DFT results

ScRh3 (space group Pm-3m, cubic)
functional: r²SCAN+rVV10
magnetization M: 0.00 μB per atom

potassium chromate(VI) (space group Pnma, orthorhombic)
functional: PBE0
average volume per atom: 17.1 A^3/atom
experimental value: volume = 16.84 Å³/atom (diffraction)

B2 ruthenium aluminide (space group Pm-3m, cubic)
functional: SCAN
magnetization M: 0.00 μB per atom

orthorhombic silicon phosphide (space group Cmc2_1, orthorhombic)
functional: revPBE
remark: it relaxed far from the starting structure
average volume per atom: 30.9 A^3/atom
experimental value: volume = 20.64 Å³/atom (293 K, diffraction)